Simulation summary

1. ZrNb2MoS8 (Pmm2): rVV10 B0 50 GPa
2. Pb2TiSnO6 (lead titanium tin oxide) (P4/mmm, tetragonal): GAM V/N 14 Å^3/atom
3. Co3CuAl2 intermetallic (P3m1, trigonal), (11-20) facet, 5.2 Å thick film: r2SCAN magnetization M 0.8 μ_B/atom
4. WRh4Pt4 intermetallic (I4/mmm, tetragonal), (001) facet, 7.8 Å thick film: r2SCAN vacuum work function 5.1 eV
5. In2Al2GaBP6 (Cm, monoclinic): r2SCAN V/N 20 Å^3/atom
6. Pd2Au intermetallic (I4/mmm, tetragonal), Ga-on-Au substitution, 1 of 9 replaced: LDA (remark: doubtful: it includes the strain energy of another functional's geometry) ΔE_sub -1.6 eV
7. B1 ZnO: PBEsol B0 186 GPa [observed: bulk modulus = 202.5 GPa (powder, 300 K, high-pressure X-ray diffraction)]
8. AlSr2GeAs (P21/m, monoclinic): optB88-vdW (remark: doubtful: it includes the strain energy of another functional's geometry) enthalpy of formation -0.8 eV per atom
9. Zr4RhCu3 intermetallic (R-3m, rhombohedral), neutral Zr vacancy defect (14-fold site), 32-atom host supercell: HSE06 DOS within ~0.4 eV of EF 0.610 states/eV per atom
10. AlIn5As3Sb3 (Pm, monoclinic), neutral H interstitial defect, 24-site supercell, all Δμ = 0 relative to the elemental phases: PET-OMat-S (machine-learned potential) ΔEf 1.0 eV
11. CaAu6Zn6 intermetallic (P6/mmm, hexagonal), neutral Au antisite on the Zn site, 39-site supercell, all Δμ = 0 relative to the elemental phases: PET-OMat-S (machine-learned potential) ΔEf 0.1 eV
12. ordered Sr0.8Ca0.2O (I4/m, tetragonal), (110) facet, 22.6 Å thick film: r2SCAN-L EA 0.9 eV
13. SrCaIr4In4 (Cmmm): LDA DOS within ~0.4 eV of EF 0.488 states/eV per atom
14. Y2RhSi2 (yttrium rhodium silicide) (C2/m, monoclinic), neutral Y antisite on the Rh site, 30-site supercell, all Δμ = 0 relative to the elemental phases: PBEsol ΔEf 2.9 eV
15. TaNbAu intermetallic (Ima2, orthorhombic): r2SCAN V/N 18 Å^3/atom
16. MgLa5Sc2 (I4mm), In substituting for Mg, 1 in 4: rev-vdW-DF2 DOS within ~0.4 eV of EF 1.251 states/eV per atom
17. MgPd4Ag4 (I4/mmm): r2SCAN enthalpy of formation -0.2 eV per atom
18. ordered Cd0.8Zn0.2S (I-4, tetragonal), N-on-S substitution (next to 4 Cd), 6.67% N-doped: DD-RSH-CAM calculated max. energy gap near EF 1.213 eV, calculated gap between the highest occupied and lowest unoccupied levels 0.800 eV, net spin magnetisation per cell 0.999 μB, largest on-site spin moment 0.515 μB
19. ZnO2 (zinc oxide) (Pa-3, cubic), (110) facet, 6.9 Å thick film: r2SCAN surface energy γ 1.4 J m-2
20. Mg12RhIn3 intermetallic (P4/mmm, tetragonal), Tl-on-In substitution (site 2 of 2), 1 of 6 replaced: r2SCAN ΔE_sub 0.2 eV
21. MoAl intermetallic (P4/nmm, tetragonal): r2SCAN+SOC enthalpy of formation -0.3 eV per atom
22. ZrNbGa intermetallic (I4/mmm, tetragonal), (100) facet, 9.6 Å thick film: v2-sregTM vacuum work function 3.8 eV
23. Pd5AuIn6 intermetallic (P2/m, monoclinic), neutral Pd vacancy defect (site 2 of 3), 24-site supercell, all Δμ = 0 relative to the elemental phases: r2SCAN-L (remark: doubtful: it includes the strain energy of another functional's geometry) ΔEf 0.7 eV
24. HfRh2Zn (Fm-3m), neutral Zn vacancy, 32-atom cell: GAM DOS within ~0.4 eV of EF 0.250 states/eV per atom